Q: What does revPBE give for Nowotny–Juza LiCdP?
A: The average volume per atom is 19.7 A^3/atom.

Measurements on ZrAl3 (I4/mmm) find a volume of 17.26 Å³/atom (diffraction).
Task: estimate the optB88-vdW result for D023 ZrAl3 (I4/mmm).
Answer: average volume per atom 17.5 A^3/atom